Relaxed structures from a DFT study of interstitial Ta in MoSe2 (P63/mmc)

They can include metastable forms and reference structures, such as a clean host or a free molecule. Learned potentials proposed many of the starting structures, and made any amorphous part.

A periodic cell (Mo18Se36Ta, charge +2, net moment 3 μB), relaxed in DD-RSH-CAM:
55
Lattice="9.916 0 0 4.958 8.5875 0 0 0 13.0926" pbc="T T T"
Se 4.959 0.92 1.693
Se 3.305 3.787 1.691
Se 6.617 3.788 1.682
Se 9.917 3.78 1.708
Se 8.262 6.648 1.708
Se 11.572 6.649 1.712
Se 1.649 0.919 1.772
Se 8.269 0.919 1.767
Se 4.959 6.66 1.761
Mo 3.322 1.885 3.328
Mo 6.589 1.887 3.327
Mo 4.958 4.716 3.324
Mo 8.26 4.733 3.337
Mo 11.565 4.732 3.34
Mo 9.911 7.598 3.34
Mo 9.911 1.899 3.391
Mo 6.63 7.581 3.39
Mo 13.194 7.583 3.391
Se 1.678 0.935 4.996
Se 4.962 0.93 4.973
Se 8.24 0.935 4.998
Se 3.316 3.784 4.971
Se 6.605 3.782 4.971
Se 9.916 3.807 4.995
Se 4.959 6.621 4.997
Se 8.285 6.633 4.995
Se 11.547 6.633 4.997
Se 3.327 1.918 8.082
Se 6.588 1.918 8.083
Se 9.915 1.93 8.082
Se 4.957 4.744 8.084
Se 8.269 4.769 8.108
Se 11.558 4.767 8.107
Se 6.633 7.616 8.081
Se 9.911 7.621 8.106
Se 13.196 7.616 8.083
Mo 1.679 0.968 9.688
Mo 4.963 0.953 9.739
Mo 8.243 0.97 9.689
Mo 3.309 3.819 9.739
Mo 6.613 3.818 9.741
Mo 4.963 6.652 9.688
Mo 9.916 3.835 9.755
Mo 8.284 6.664 9.752
Mo 11.551 6.666 9.75
Se 9.915 1.891 11.318
Se 6.604 7.632 11.312
Se 13.225 7.632 11.307
Se 3.301 1.903 11.367
Se 6.612 1.903 11.371
Se 4.956 4.771 11.371
Se 8.257 4.763 11.397
Se 11.568 4.764 11.388
Se 9.914 7.631 11.386
Ta 4.957 8.569 13.086

A periodic cell (Mo18Se36Ta, charge +1, net moment 4 μB), relaxed in DD-RSH-CAM:
55
Lattice="9.916 0 0 4.958 8.5875 0 0 0 13.0926" pbc="T T T"
Se 4.966 0.965 1.706
Se 3.313 3.823 1.705
Se 6.611 3.821 1.704
Se 9.917 3.822 1.714
Se 8.264 6.684 1.714
Se 11.568 6.684 1.721
Se 1.647 0.953 1.776
Se 8.262 0.957 1.761
Se 4.957 6.688 1.764
Mo 3.325 1.922 3.343
Mo 8.262 4.774 3.348
Mo 11.569 4.763 3.348
Mo 9.905 7.64 3.35
Mo 6.594 1.923 3.36
Mo 9.905 1.935 3.394
Mo 4.957 4.753 3.353
Mo 6.631 7.613 3.398
Mo 13.201 7.626 3.396
Se 1.669 0.968 5.002
Se 4.959 0.965 4.988
Se 8.248 0.967 5.017
Se 3.312 3.817 4.988
Se 6.606 3.821 4.989
Se 9.917 3.842 5
Se 4.958 6.667 5.014
Se 8.285 6.67 5.005
Se 11.547 6.67 4.999
Se 3.327 1.917 8.088
Se 6.589 1.917 8.081
Se 9.915 1.92 8.072
Se 4.956 4.745 8.086
Se 8.267 4.766 8.097
Se 11.562 4.77 8.098
Se 6.625 7.62 8.069
Se 9.915 7.622 8.098
Se 13.204 7.619 8.084
Mo 4.968 0.948 9.736
Mo 1.673 0.961 9.69
Mo 8.242 0.975 9.688
Mo 3.304 3.825 9.738
Mo 6.611 3.813 9.738
Mo 9.916 3.834 9.733
Mo 4.969 6.653 9.692
Mo 8.28 6.664 9.727
Mo 11.549 6.666 9.743
Se 9.916 1.9 11.322
Se 6.611 7.631 11.325
Se 13.227 7.634 11.31
Se 3.306 1.903 11.365
Se 6.609 1.903 11.372
Se 4.957 4.766 11.372
Se 8.262 4.766 11.382
Se 11.561 4.764 11.381
Se 9.907 7.622 11.38
Ta -0.001 0 13.089

A periodic cell (Mo18Se36Ta, net moment 1 μB), relaxed in DD-RSH-CAM:
55
Lattice="9.916 0 0 4.958 8.5875 0 0 0 13.0926" pbc="T T T"
Ta 2.917 1.677 0.805
Se 0.914 0.534 1.194
Se 8.297 6.697 1.648
Se 5.08 0.932 1.653
Se 8.131 0.995 1.738
Se 6.628 3.826 1.676
Se 9.946 3.838 1.652
Se 3.342 3.925 1.656
Se 4.929 6.544 1.737
Se 11.591 6.69 1.659
Mo 9.92 1.9 3.232
Mo 6.61 7.642 3.229
Mo 8.284 4.783 3.297
Mo 11.577 4.808 3.312
Mo 9.957 7.62 3.311
Mo 13.198 7.615 3.333
Mo 3.494 2.014 3.385
Mo 6.613 2.014 3.424
Mo 5.05 4.716 3.421
Se 1.729 0.999 4.814
Se 9.957 3.795 4.908
Se 5.024 6.726 4.945
Se 8.266 6.728 4.906
Se 5.031 0.927 5.026
Se 8.336 0.979 4.95
Se 3.317 3.893 5.024
Se 11.58 6.686 4.968
Se 6.721 3.879 5.051
Se 6.625 1.916 8.129
Se 9.925 1.908 8.139
Se 4.974 4.782 8.13
Se 8.274 4.777 8.146
Se 11.565 4.779 8.131
Se 6.614 7.639 8.141
Se 9.925 7.626 8.13
Se 13.221 7.633 8.14
Se 3.31 1.911 8.159
Mo 1.644 0.95 9.787
Mo 5.001 0.94 9.763
Mo 8.271 0.964 9.774
Mo 6.621 3.823 9.778
Mo 9.931 3.822 9.78
Mo 3.315 3.862 9.762
Mo 4.968 6.684 9.775
Mo 8.275 6.691 9.779
Mo 11.57 6.679 9.777
Se 3.341 1.928 11.374
Se 6.621 1.907 11.412
Se 9.907 1.92 11.41
Se 4.963 4.78 11.412
Se 8.271 4.775 11.419
Se 11.576 4.776 11.421
Se 6.617 7.619 11.41
Se 9.926 7.634 11.42
Se 13.221 7.633 11.413

A periodic cell (Mo18Se36Ta, charge -3), relaxed in DD-RSH-CAM with forces of up to 0.24 eV/Å left:
55
Lattice="9.916 0 0 4.958 8.5875 0 0 0 13.0926" pbc="T T T"
Se 1.588 0.788 1.302
Se 8.394 0.786 1.282
Se 6.624 3.928 1.443
Se 3.288 3.989 1.418
Se 9.93 3.768 1.519
Se 4.97 6.665 1.508
Se 8.315 6.691 1.487
Se 11.532 6.726 1.487
Se 4.997 1.14 1.648
Mo 2.942 2.035 2.9
Mo 7.05 1.965 2.925
Mo 9.936 1.735 3.042
Mo 8.259 4.778 3.108
Mo 11.58 4.818 3.102
Mo 6.639 7.612 3.116
Mo 13.226 7.636 3.115
Mo 9.922 7.68 3.107
Mo 4.942 4.819 3.151
Ta 4.978 1.771 4.293
Se 1.667 0.94 4.727
Se 9.933 3.738 4.682
Se 8.321 0.928 4.768
Se 3.297 3.827 4.767
Se 6.614 3.811 4.765
Se 4.971 6.712 4.771
Se 8.31 6.688 4.758
Se 11.543 6.728 4.761
Se 4.633 0.555 6.235
Se 6.595 1.917 8.307
Se 9.916 1.926 8.289
Se 3.296 1.953 8.348
Se 4.95 4.782 8.298
Se 8.259 4.789 8.288
Se 11.578 4.792 8.304
Se 6.626 7.649 8.285
Se 13.208 7.644 8.299
Se 9.948 7.564 8.423
Mo 1.654 0.97 9.942
Mo 8.263 0.976 9.932
Mo 6.618 3.834 9.935
Mo 9.919 3.844 9.925
Mo 4.969 6.702 9.92
Mo 4.964 0.972 9.971
Mo 3.293 3.853 9.969
Mo 8.254 6.675 9.968
Mo 11.597 6.662 9.997
Se 3.295 1.929 11.593
Se 6.618 1.929 11.584
Se 9.913 1.93 11.56
Se 4.969 4.8 11.565
Se 8.264 4.77 11.585
Se 11.551 4.767 11.61
Se 6.6 7.641 11.569
Se 9.913 7.641 11.615
Se 13.25 7.651 11.574

A periodic cell (Mo18Se36Ta, charge +5), relaxed in DD-RSH-CAM:
55
Lattice="9.916 0 0 4.958 8.5875 0 0 0 13.0926" pbc="T T T"
Ta 4.955 2.87 0.22
Se 4.946 0.798 1.575
Se 1.607 0.935 1.608
Se 8.293 0.937 1.603
Se 9.903 3.819 1.632
Se 3.159 3.893 1.58
Se 6.734 3.892 1.592
Se 4.952 6.722 1.601
Se 8.254 6.676 1.627
Se 11.559 6.679 1.605
Mo 3.284 1.899 3.185
Mo 6.601 1.897 3.178
Mo 4.941 4.772 3.176
Mo 9.902 1.908 3.263
Mo 8.278 4.785 3.271
Mo 11.523 4.791 3.263
Mo 6.601 7.626 3.261
Mo 9.907 7.588 3.262
Mo 13.198 7.623 3.251
Se 4.951 0.973 4.847
Se 3.317 3.808 4.848
Se 6.572 3.8 4.848
Se 1.672 0.969 4.883
Se 8.223 0.962 4.876
Se 9.911 3.817 4.928
Se 4.942 6.648 4.873
Se 8.255 6.684 4.928
Se 11.561 6.679 4.927
Se 9.916 1.896 8.234
Se 8.248 4.775 8.228
Se 11.584 4.782 8.227
Se 6.593 7.654 8.235
Se 9.921 7.658 8.231
Se 13.243 7.657 8.237
Se 3.312 1.922 8.265
Se 6.618 1.92 8.265
Se 4.963 4.79 8.264
Mo 1.65 0.964 9.893
Mo 4.971 0.951 9.896
Mo 8.282 0.96 9.899
Mo 3.298 3.849 9.894
Mo 6.631 3.841 9.897
Mo 9.924 3.826 9.858
Mo 4.962 6.713 9.901
Mo 8.263 6.701 9.862
Mo 11.587 6.703 9.869
Se 3.299 1.917 11.541
Se 9.923 1.929 11.509
Se 8.288 4.795 11.499
Se 11.548 4.794 11.502
Se 6.622 7.645 11.514
Se 9.917 7.619 11.506
Se 13.215 7.642 11.531
Se 6.627 1.91 11.555
Se 4.957 4.799 11.555

A periodic cell (Mo18Se36Ta, charge -2, net moment 3 μB), relaxed in DD-RSH-CAM:
55
Lattice="9.916 0 0 4.958 8.5875 0 0 0 13.0926" pbc="T T T"
Se 8.268 0.933 1.542
Se 1.687 0.979 1.482
Se 4.958 0.973 1.495
Se 3.318 3.809 1.505
Se 6.62 3.809 1.516
Se 9.911 3.81 1.505
Se 4.946 6.687 1.54
Se 8.273 6.665 1.482
Se 11.611 6.695 1.552
Mo 6.584 1.893 3.134
Mo 9.963 1.885 3.123
Mo 4.954 4.734 3.137
Mo 11.578 4.722 3.123
Mo 6.651 7.674 3.104
Mo 9.883 7.667 3.11
Mo 3.315 1.912 3.154
Mo 8.259 4.766 3.157
Mo 13.241 7.639 3.195
Se 1.676 0.957 4.793
Se 4.963 0.952 4.796
Se 3.311 3.822 4.801
Se 6.621 3.804 4.779
Se 9.927 3.794 4.765
Se 8.265 6.703 4.762
Se 8.29 1.058 4.875
Se 5.183 6.607 4.875
Se 11.319 6.56 4.903
Ta 13.2 7.504 6.045
Se 3.298 1.904 8.258
Se 6.612 1.898 8.271
Se 9.887 1.891 8.272
Se 4.944 4.792 8.266
Se 8.246 4.763 8.267
Se 11.554 4.793 8.263
Se 6.577 7.62 8.27
Se 9.927 7.61 8.267
Se 13.203 7.656 8.448
Mo 4.958 0.944 9.898
Mo 1.646 0.956 9.897
Mo 3.292 3.828 9.895
Mo 6.584 3.808 9.905
Mo 9.919 3.809 9.902
Mo 8.254 6.691 9.904
Mo 8.252 1.04 9.98
Mo 5.012 6.644 9.977
Mo 11.498 6.642 9.977
Se 3.299 1.908 11.519
Se 8.248 4.765 11.522
Se 6.559 1.928 11.57
Se 9.945 1.926 11.569
Se 4.942 4.73 11.565
Se 11.554 4.73 11.567
Se 9.872 7.642 11.571
Se 13.209 7.633 11.571
Se 6.63 7.652 11.568

A periodic cell (Mo18Se36Ta, charge +1), relaxed in DD-RSH-CAM:
55
Lattice="9.916 0 0 4.958 8.5875 0 0 0 13.0926" pbc="T T T"
Ta 0.125 0.151 0.602
Se 2.078 1.135 1.457
Se 4.889 6.515 1.548
Se 8.022 1.007 1.575
Se 3.376 3.847 1.742
Se 6.62 3.837 1.692
Se 9.948 3.8 1.686
Se 8.291 6.694 1.673
Se 11.524 6.662 1.664
Se 5.002 1.018 1.756
Mo 9.98 1.755 3.193
Mo 13.189 7.647 3.24
Mo 6.584 7.771 3.193
Mo 8.248 4.762 3.316
Mo 11.606 4.786 3.322
Mo 9.933 7.652 3.325
Mo 3.382 1.982 3.436
Mo 6.608 1.998 3.402
Mo 5.024 4.755 3.386
Se 1.667 0.974 4.933
Se 8.331 0.964 4.904
Se 9.939 3.744 4.873
Se 8.215 6.728 4.884
Se 11.6 6.705 4.941
Se 5.003 6.776 4.881
Se 5.011 0.955 5.04
Se 3.334 3.9 5.034
Se 6.666 3.87 5.042
Se 3.298 1.903 8.218
Se 6.608 1.912 8.214
Se 4.961 4.766 8.215
Se 11.545 4.773 8.244
Se 6.621 7.633 8.245
Se 9.909 7.61 8.243
Se 13.202 7.62 8.218
Se 9.922 1.919 8.252
Se 8.289 4.785 8.254
Mo 8.251 0.945 9.846
Mo 4.949 6.678 9.847
Mo 1.666 0.956 9.879
Mo 4.963 0.954 9.853
Mo 3.304 3.822 9.853
Mo 6.623 3.823 9.862
Mo 9.921 3.823 9.911
Mo 8.267 6.686 9.904
Mo 11.571 6.679 9.89
Se 9.89 1.844 11.526
Se 3.328 1.919 11.487
Se 6.606 1.905 11.489
Se 4.957 4.764 11.487
Se 8.25 4.767 11.53
Se 11.582 4.769 11.521
Se 6.549 7.638 11.533
Se 9.92 7.643 11.518
Se 13.251 7.647 11.507

A periodic cell (Mo18Se36Ta, charge +1, net moment 2 μB), relaxed in DD-RSH-CAM with forces of up to 0.24 eV/Å left:
55
Lattice="9.916 0 0 4.958 8.5875 0 0 0 13.0926" pbc="T T T"
Ta 0.001 0.001 0.018
Se 4.953 0.96 1.708
Se 3.304 3.819 1.704
Se 6.627 3.831 1.695
Se 9.923 3.841 1.696
Se 8.282 6.681 1.7
Se 11.572 6.685 1.716
Se 1.612 0.933 1.811
Se 8.274 0.956 1.776
Se 4.965 6.695 1.777
Mo 3.309 1.918 3.333
Mo 6.587 1.928 3.33
Mo 4.96 4.747 3.328
Mo 8.28 4.782 3.347
Mo 11.56 4.774 3.348
Mo 9.914 7.626 3.35
Mo 9.877 2.008 3.398
Mo 6.673 7.551 3.406
Mo 13.181 7.608 3.391
Se 1.647 0.958 4.983
Se 4.955 0.971 4.975
Se 8.237 0.968 5
Se 3.314 3.814 4.976
Se 6.615 3.824 4.975
Se 9.921 3.874 5.026
Se 4.953 6.652 5.003
Se 8.314 6.66 5.026
Se 11.548 6.67 5.008
Se 3.33 1.919 8.076
Se 6.58 1.921 8.072
Se 9.915 1.933 8.075
Se 4.956 4.734 8.072
Se 8.266 4.767 8.11
Se 11.556 4.77 8.11
Se 6.636 7.616 8.076
Se 9.913 7.616 8.111
Se 13.2 7.615 8.082
Mo 1.681 0.973 9.685
Mo 4.964 0.958 9.735
Mo 8.238 0.984 9.68
Mo 3.311 3.818 9.736
Mo 6.608 3.814 9.738
Mo 4.972 6.64 9.684
Mo 9.915 3.831 9.761
Mo 8.28 6.664 9.76
Mo 11.561 6.668 9.758
Se 9.911 1.877 11.316
Se 6.586 7.642 11.317
Se 13.249 7.645 11.299
Se 3.3 1.901 11.362
Se 6.611 1.9 11.369
Se 4.955 4.768 11.37
Se 8.251 4.758 11.395
Se 11.568 4.763 11.386
Se 9.914 7.63 11.384

A periodic cell (Mo18Se36Ta, charge -1, net moment 2 μB), relaxed in DD-RSH-CAM with forces of up to 0.23 eV/Å left:
55
Lattice="9.916 0 0 4.958 8.5875 0 0 0 13.0926" pbc="T T T"
Se 8.359 0.824 1.339
Se 1.593 0.822 1.357
Se 3.297 4.003 1.401
Se 6.622 3.958 1.417
Se 9.934 3.798 1.499
Se 4.951 6.696 1.533
Se 8.339 6.731 1.561
Se 11.493 6.748 1.56
Se 4.974 1.109 1.813
Mo 2.933 2.12 2.947
Mo 7.017 2.064 2.961
Mo 9.926 1.812 3.066
Mo 8.266 4.766 3.114
Mo 11.583 4.796 3.113
Mo 4.943 4.833 3.166
Mo 6.619 7.612 3.155
Mo 13.208 7.641 3.159
Mo 9.911 7.63 3.294
Ta 4.962 1.911 4.414
Se 9.928 3.754 4.72
Se 1.649 0.963 4.756
Se 8.314 0.969 4.781
Se 6.611 3.862 4.838
Se 8.21 6.586 4.812
Se 11.62 6.616 4.808
Se 4.952 6.718 4.804
Se 3.311 3.865 4.852
Se 4.866 0.124 5.885
Se 3.312 1.917 8.269
Se 6.604 1.92 8.267
Se 9.916 1.926 8.261
Se 4.955 4.785 8.259
Se 8.257 4.794 8.267
Se 11.576 4.792 8.273
Se 6.623 7.645 8.264
Se 13.208 7.647 8.268
Se 9.925 7.564 8.422
Mo 1.662 0.97 9.901
Mo 4.963 0.971 9.924
Mo 8.264 0.973 9.901
Mo 3.305 3.828 9.903
Mo 6.616 3.832 9.901
Mo 9.919 3.843 9.897
Mo 4.962 6.703 9.89
Mo 8.242 6.673 9.957
Mo 11.603 6.67 9.964
Se 3.303 1.922 11.546
Se 6.612 1.926 11.546
Se 9.918 1.929 11.523
Se 4.959 4.792 11.519
Se 6.588 7.65 11.546
Se 13.25 7.655 11.548
Se 8.26 4.76 11.557
Se 11.57 4.756 11.56
Se 9.916 7.647 11.583

A periodic cell (Mo18Se36Ta, charge -1), relaxed in DD-RSH-CAM:
55
Lattice="9.916 0 0 4.958 8.5875 0 0 0 13.0926" pbc="T T T"
Se 1.602 0.81 1.331
Se 8.351 0.81 1.325
Se 3.291 4.021 1.425
Se 6.604 3.977 1.449
Se 9.919 3.774 1.526
Se 4.955 6.715 1.528
Se 8.349 6.725 1.584
Se 11.486 6.74 1.583
Se 4.982 1.11 1.889
Mo 2.898 2.103 2.938
Mo 7.062 2.058 2.969
Mo 9.935 1.745 3.071
Mo 8.245 4.769 3.136
Mo 11.582 4.786 3.132
Mo 4.934 4.881 3.173
Mo 6.625 7.632 3.159
Mo 13.213 7.642 3.162
Mo 9.91 7.609 3.345
Ta 4.972 1.948 4.325
Se 9.916 3.719 4.702
Se 1.667 0.961 4.772
Se 8.307 0.956 4.798
Se 3.299 3.883 4.835
Se 6.599 3.885 4.835
Se 8.2 6.586 4.827
Se 11.631 6.602 4.825
Se 4.959 6.744 4.822
Se 4.906 0.154 5.819
Se 3.314 1.918 8.265
Se 6.608 1.921 8.267
Se 9.917 1.925 8.257
Se 4.955 4.787 8.257
Se 8.258 4.792 8.262
Se 11.573 4.789 8.267
Se 6.622 7.644 8.26
Se 13.206 7.646 8.263
Se 9.922 7.569 8.396
Mo 1.663 0.969 9.895
Mo 4.965 0.965 9.914
Mo 8.264 0.972 9.896
Mo 3.304 3.831 9.9
Mo 6.616 3.833 9.899
Mo 9.918 3.841 9.895
Mo 4.961 6.703 9.888
Mo 8.245 6.672 9.946
Mo 11.596 6.67 9.951
Se 3.307 1.921 11.539
Se 6.611 1.925 11.54
Se 9.92 1.926 11.52
Se 4.958 4.791 11.519
Se 6.593 7.648 11.538
Se 13.243 7.651 11.542
Se 8.259 4.762 11.555
Se 11.568 4.758 11.555
Se 9.915 7.645 11.574

A periodic cell (Mo18Se36Ta, net moment 3 μB), relaxed in DD-RSH-CAM:
55
Lattice="9.916 0 0 4.958 8.5875 0 0 0 13.0926" pbc="T T T"
Ta 2.996 1.774 0.656
Se 1.112 0.62 1.437
Se 5.101 0.92 1.646
Se 8.197 0.966 1.732
Se 6.631 3.828 1.737
Se 9.931 3.821 1.701
Se 3.357 3.998 1.663
Se 4.94 6.612 1.739
Se 8.275 6.678 1.703
Se 11.582 6.691 1.713
Mo 9.876 1.905 3.325
Mo 8.287 4.775 3.346
Mo 6.597 7.58 3.337
Mo 9.922 7.628 3.348
Mo 6.622 1.933 3.396
Mo 3.486 2.025 3.366
Mo 4.997 4.769 3.408
Mo 11.571 4.785 3.352
Mo 13.214 7.627 3.365
Se 1.744 1.002 4.847
Se 4.997 0.936 5.016
Se 8.293 0.961 5.004
Se 6.671 3.841 5.026
Se 9.944 3.809 4.971
Se 3.311 3.87 5.024
Se 4.978 6.702 5.015
Se 8.281 6.692 4.976
Se 11.565 6.684 4.988
Se 3.309 1.91 8.11
Se 6.641 1.916 8.096
Se 9.92 1.905 8.115
Se 4.984 4.791 8.095
Se 8.268 4.771 8.124
Se 11.546 4.781 8.096
Se 6.612 7.637 8.114
Se 9.918 7.611 8.095
Se 13.218 7.631 8.122
Mo 5.011 0.931 9.707
Mo 3.312 3.876 9.704
Mo 11.561 6.675 9.75
Mo 1.643 0.949 9.752
Mo 8.273 0.96 9.754
Mo 6.616 3.819 9.751
Mo 9.926 3.815 9.756
Mo 4.968 6.685 9.752
Mo 8.269 6.689 9.754
Se 3.367 1.941 11.278
Se 6.613 1.899 11.381
Se 9.917 1.91 11.395
Se 4.953 4.776 11.379
Se 8.263 4.77 11.393
Se 11.577 4.768 11.387
Se 6.614 7.628 11.391
Se 9.92 7.639 11.386
Se 13.215 7.627 11.388

A periodic cell (Mo18Se36Ta, charge -1), relaxed in DD-RSH-CAM with forces of up to 0.13 eV/Å left:
55
Lattice="9.916 0 0 4.958 8.5875 0 0 0 13.0926" pbc="T T T"
Se 0.951 1.329 0.731
Se 5.023 0.885 1.704
Se 8.153 0.944 1.711
Se 3.335 3.85 1.745
Se 9.868 3.914 1.714
Se 8.294 6.645 1.7
Se 11.627 6.638 1.718
Se 6.506 3.858 1.844
Se 4.977 6.697 1.771
Ta 2.536 0.501 2.218
Mo 9.891 1.921 3.201
Mo 6.601 1.873 3.41
Mo 11.567 4.745 3.375
Mo 8.271 4.772 3.409
Mo 9.989 7.53 3.365
Mo 13.234 7.646 3.381
Mo 4.816 4.886 3.474
Mo 3.708 2.234 3.587
Mo 6.588 7.21 3.604
Se 1.811 0.927 4.659
Se 8.348 1.004 4.961
Se 9.915 3.72 4.959
Se 6.559 3.833 5.015
Se 11.595 6.647 5.01
Se 5.098 0.838 5.098
Se 8.421 6.556 5.122
Se 3.223 3.966 5.218
Se 4.814 6.72 5.209
Se 3.32 1.899 8.104
Se 6.599 1.909 8.086
Se 9.926 1.901 8.07
Se 4.977 4.765 8.121
Se 8.252 4.775 8.088
Se 11.595 4.778 8.101
Se 6.624 7.629 8.105
Se 9.934 7.621 8.124
Se 13.225 7.609 8.102
Mo 8.245 0.943 9.694
Mo 1.663 0.957 9.731
Mo 4.974 0.951 9.744
Mo 3.321 3.811 9.746
Mo 6.629 3.807 9.748
Mo 9.92 3.846 9.692
Mo 4.975 6.683 9.747
Mo 8.274 6.673 9.744
Mo 11.589 6.67 9.755
Se 9.86 1.943 11.248
Se 3.318 1.899 11.376
Se 6.626 1.893 11.381
Se 4.974 4.763 11.385
Se 8.28 4.764 11.377
Se 11.573 4.75 11.38
Se 6.624 7.635 11.379
Se 9.93 7.621 11.386
Se 13.237 7.637 11.381

A periodic cell (Mo18Se36Ta, charge -1), relaxed in r2SCAN+rVV10:
55
Lattice="9.916 0 0 4.958 8.5875 0 0 0 13.0926" pbc="T T T"
Se 0.96 1.316 0.71
Se 5.021 0.896 1.671
Se 8.156 0.947 1.686
Se 3.332 3.847 1.719
Se 9.869 3.912 1.687
Se 8.293 6.646 1.668
Se 11.622 6.644 1.69
Se 4.975 6.696 1.742
Se 6.52 3.855 1.807
Ta 2.54 0.492 2.209
Mo 9.897 1.917 3.2
Mo 6.604 1.876 3.404
Mo 8.274 4.773 3.403
Mo 11.567 4.751 3.369
Mo 9.987 7.544 3.358
Mo 13.233 7.645 3.375
Mo 4.824 4.88 3.466
Mo 3.703 2.236 3.584
Mo 6.579 7.202 3.598
Se 1.808 0.921 4.68
Se 8.349 1 4.976
Se 9.918 3.722 4.975
Se 6.569 3.832 5.033
Se 11.589 6.655 5.025
Se 5.095 0.851 5.115
Se 8.414 6.565 5.134
Se 3.225 3.963 5.231
Se 4.818 6.715 5.223
Se 3.32 1.899 8.089
Se 6.6 1.909 8.073
Se 9.926 1.899 8.051
Se 4.976 4.765 8.109
Se 8.251 4.773 8.075
Se 11.593 4.779 8.089
Se 6.624 7.628 8.089
Se 9.934 7.621 8.112
Se 13.222 7.608 8.09
Mo 8.243 0.941 9.698
Mo 1.663 0.956 9.733
Mo 9.919 3.847 9.696
Mo 4.975 0.95 9.751
Mo 3.321 3.811 9.753
Mo 6.629 3.807 9.756
Mo 4.974 6.683 9.753
Mo 8.274 6.671 9.75
Mo 11.588 6.67 9.765
Se 9.856 1.945 11.261
Se 3.318 1.899 11.4
Se 6.625 1.893 11.41
Se 11.572 4.748 11.41
Se 4.972 4.764 11.415
Se 8.278 4.764 11.406
Se 6.623 7.633 11.402
Se 9.928 7.621 11.416
Se 13.237 7.637 11.412
